Simulation summary

monoclinic Zn2MgO3 (Cm, No. 8), +2% uniaxial strain along [010], other dimensions held
functional: DFT-PBE
hole eff. mass (directional harmonic avg.): 0.686 m₀
strain energy: 2.649 meV per atom
axial stress under uniaxial loading (tensile positive): 3.694 GPa

orthorhombic Ga4P2AsSb (Pmm2, No. 25)
functional: GLLB-SC
remark: doubtful
hole eff. mass (directional harmonic avg.): 0.122 m₀

PtMoSe2Te2 (P-6m2)
functional: DFT (LDA)
density of states within about 0.2 eV of the Fermi energy: 0.342 states/eV per atom

orthorhombic ordered Ga0.5Al0.5As (Pmc21, No. 26)
functional: DFT-PBEsol
remark: doubtful: it includes the strain energy of another functional's geometry
energy per atom referenced to the Pmn21 atomic arrangement: 1.026 meV per atom

vacancy-ordered double perovskite WRb2Cl6, -3% biaxial strain in the (111) plane, other dimensions held
functional: DFT-PBEsol
average nearest-neighbor distance: 2.579 Å
shortest Cl–neighbor distance in the first coordination shell: 2.353 Å
distance from Cl to its farthest first-shell neighbor: 2.353 Å

tetragonal Bi2YO4Cl (P4/mmm, No. 123)
functional: DFT (LDA)
volume: 16 Å3/atom
lab value: volume = 16.46 Å³/atom (diffraction)

1T-NbTe2 (P-3m1, No. 164)
functional: PBE+D3(BJ)
unit-cell edge length a: 3.634 Å
length of lattice vector c: 6.585 Å
mass density: 7.676 g/cm³
average nearest-neighbor distance: 2.789 Å
shortest Te–neighbor distance in the first coordination shell: 2.789 Å
distance from Te to its farthest first-shell neighbor: 2.789 Å
lab value: NbTe2 (P-3m1): a = 3.66 Å (nanostructure); NbTe2 (hexagonal): density = 7.6 g/cm³ (298 K)

hcp Pd, +2% biaxial strain in the (10-10) plane
functional: GFN1-xTB (tight binding)
volume: 16 Å3/atom
lab value: unstrained Pd (Fm-3m): volume = 14.71 Å³/atom (diffraction)

Al4PSb3 (Pmm2), -1% biaxial strain in the (001) plane
functional: PW91
calculated band-gap energy: 0.6 eV

rhombohedral SnMn7O12 (R-3, No. 148)
functional: DFT-r2SCAN
maximum site-projected spin moment: 3.880 Bohr magnetons

trigonal VTiZrN3 (P3m1, No. 156), +1.6% uniaxial strain along [1-100]
functional: PET-OMAD-S (machine-learned potential)
strain energy: 2.033 meV per atom
axial stress under uniaxial loading (tensile positive): 4.123 GPa

tetragonal Re2AuCuO8 (I-4, No. 82)
functional: DFT-PBEsol
formation enthalpy: -1.1 eV/atom

orthorhombic Ga4TeSeS2 (Fmm2, No. 42), -1.5% uniaxial strain along [001]
functional: PET-OMAD-S (machine-learned potential)
volume: 22 Å3/atom

tetragonal CrTiCa2O6 (P4/mmm, No. 123)
functional: DFT-PBEsol
net spin moment: 0.2 μ_B/atom

tetragonal Cu3YBa2O8 (P4/mmm, No. 123), +1% biaxial strain in the (001) plane
functional: DFT-r2SCAN
unit-cell edge length a: 3.925 Å
length of lattice vector c: 11.35 Å
mass density: 6.479 g/cm³
average nearest-neighbor distance: 2.116 Å
shortest Ba–neighbor distance in the first coordination shell: 2.751 Å
distance from Ba to its farthest first-shell neighbor: 2.775 Å

orthorhombic ordered TiGe0.5Si1.5 (C222, No. 21), +1.5% uniaxial strain along [001]
functional: DFT-PBE
volume: 15 Å3/atom